DFT results

* Al1 In1 O3 (space group R32, No. 155), biaxial ε∥ = +0.5%, (0001) plane: PBE+D3(BJ) (remark: doubtful) hole effective mass (harmonic mean over directions) 1.745 mₑ
* Ca2 O6 Ti1 Zr1 (space group P4/mmm, No. 123): rigid-ion Morse (force field) cell volume per atom 12.7 Å³/atom
* Hf1 O9 Pb3 Zr2 (space group Cmmm, No. 65), in the unit cell of Pb3HfTi2O9: PBE0 calculated direct gap Eg,dir 4.184 eV
* Ba2ZrTiO6 (space group P4/mmm), -4.5% biaxial strain in the (001) plane: PET-OMat-S (machine-learned potential) E_strained − E_unstrained 65.06 meV per atom, half-trace of the in-plane stress tensor (compression negative) -17.92 GPa
* gamma-CuI (space group F-43m, No. 216): PBE+D3(BJ) ρ_calc 5.852 g/cm^3, ⟨dNN⟩ 2.599 Å, unit cell dimension a 6.002 Å, closest interatomic contact involving copper 2.599 Å [observed: density = 5.68 g/cm³ (marshite, γ, sphalerite type), a = 6.04 Å (zincblende (B3), 298 K)]
* Ga4Al2Sb2PN3 (space group Pm), +1.6% uniaxial strain along [001]: DFT (PBEsol) cell volume per atom 18.3 Å³/atom
* Pt1 Si1 Ti1 (space group F-43m, No. 216): optB88-vdW E_f -0.92 eV atom⁻¹
* C1 N1 Ti1 V1 (space group P4/mmm, No. 123), +1% uniaxial deformation along [001]: r2SCAN meta-GGA density of states within about 0.2 eV of the Fermi energy 0.522 states/eV per atom, ⟨vF⟩ 5.034 10⁵ m/s
* B3 MgS: DFT (PBE) (remark: without LO-TO splitting) ω_max(Γ) 325 cm-1 [observed: MgS (Fm-3m): highest zone-centre phonon = 240 cm⁻¹ (infrared spectroscopy)]
* Ge1 Pd2 Pt2 Si3 (space group Pm, No. 6), -3% uniaxial deformation along [001]: DFT (PBEsol) cell volume per atom 14.9 Å³/atom
* As1 In1 N1 Sb1 (space group P3m1, No. 156): DFT (PBE) (remark: doubtful) density of states within about 0.2 eV of the Fermi energy 0.056 states/eV per atom
* Pb1 Te2 Zn1 (space group I4/mcm, No. 140): DFT (PBE) cell volume per atom 28.9 Å³/atom